r2SCAN+D4 run on Sc2CBr2 (P-3m1) finished: average volume per atom = 20 Å^3/atom
r2SCAN meta-GGA run on K2Cu8S7 (Imm2) finished: average volume per atom = 18 Å^3/atom
r2SCAN+D4 run on Y3Bi4O8Br5 (P4mm) finished: average volume per atom = 19 Å^3/atom
r2SCAN meta-GGA run on AuICl (C2/c) finished: average volume per atom = 36 Å^3/atom
r2SCAN+rVV10 run on TlF2 (P21/c) finished: average volume per atom = 17 Å^3/atom
HSEsol run on RbSnCl3 (R3c) finished: average volume per atom = 33 Å^3/atom
r2SCAN meta-GGA run on CaSiF6 (Cmc21) finished: average volume per atom = 12 Å^3/atom
r2SCAN meta-GGA run on Na4CuF6 (P-1) finished: average volume per atom = 13 Å^3/atom
r2SCAN meta-GGA run on Mg(N3)2 (Fd-3m) finished: average volume per atom = 56 Å^3/atom
rev-vdW-DF2 run on RbTl4Br5 (Cmcm) finished: average volume per atom = 34 Å^3/atom
r2SCAN meta-GGA run on CuMg2AlSe4 (Pmn21) finished: average volume per atom = 24 Å^3/atom
r2SCAN meta-GGA run on Zr3Nb2Bi3 (P63/mcm) finished: average volume per atom = 23 Å^3/atom
r2SCAN meta-GGA run on NiGa (P213) finished: average volume per atom = 12 Å^3/atom [experiment: NiGa (Pm-3m): volume 12.09 Å³/atom (diffraction)]
r2SCAN meta-GGA run on Rb2OsTaO6 (Fm-3m) finished: average volume per atom = 13 Å^3/atom
r2SCAN+rVV10 run on Na5CuO2S (P4/mmm) finished: average volume per atom = 18 Å^3/atom [experiment: volume 18.84 Å³/atom (diffraction)]
HSE06 hybrid DFT run on spinel Co2GeO4 finished: average volume per atom = 10 Å^3/atom
r2SCAN meta-GGA run on LaNi4Ga2As2 (I4/mmm) finished: average volume per atom = 15 Å^3/atom
DFT (PBE) run on pyrargyrite (Ag3SbS3) finished: average volume per atom = 24 Å^3/atom [experiment: volume 21.91 Å³/atom (diffraction)]
r2SCAN meta-GGA run on V2WRuP4 (P21) finished: average volume per atom = 14 Å^3/atom
r2SCAN+D4 run on O3N2H6S (R3) finished: average volume per atom = 10 Å^3/atom
DFT (PBEsol) run on half-Heusler LiInSn finished: average volume per atom = 25 Å^3/atom [experiment: volume 24.80 Å³/atom (diffraction)]
vdW-DF-cx run on hexagonal GeSb4Te7 (P-3m1) finished: average volume per atom = 31 Å^3/atom
r2SCAN+U run on Mn3O4 (I-42m) finished: average volume per atom = 13 Å^3/atom [experiment: Mn3O4 (I41/amd): volume 11.25 Å³/atom (295 K, diffraction)]
r2SCAN+rVV10 run on CsPbGdS4 (P21) finished: average volume per atom = 30 Å^3/atom
r2SCAN+U run on Li5Co2F12 (P312) finished: average volume per atom = 9 Å^3/atom
r2SCAN meta-GGA run on Li3BeZn2As3 (Imm2) finished: average volume per atom = 16 Å^3/atom
r2SCAN meta-GGA run on Ba2CuPdO4 (Amm2) finished: average volume per atom = 17 Å^3/atom
r2SCAN meta-GGA run on Zr5Bi3 (P63/mcm) finished: average volume per atom = 24 Å^3/atom
r2SCAN meta-GGA run on Sr2ZnTeO6 (R-3m) finished: average volume per atom = 13 Å^3/atom
r2SCAN+U run on CrV3O6 (R3) finished: average volume per atom = 10 Å^3/atom
r2SCAN meta-GGA run on Mo3S4 (P63/m) finished: average volume per atom = 18 Å^3/atom [experiment: Mo3S4 (R-3): volume 18.99 Å³/atom (diffraction)]
r2SCAN meta-GGA run on VAs (P63/mmc) finished: average volume per atom = 16 Å^3/atom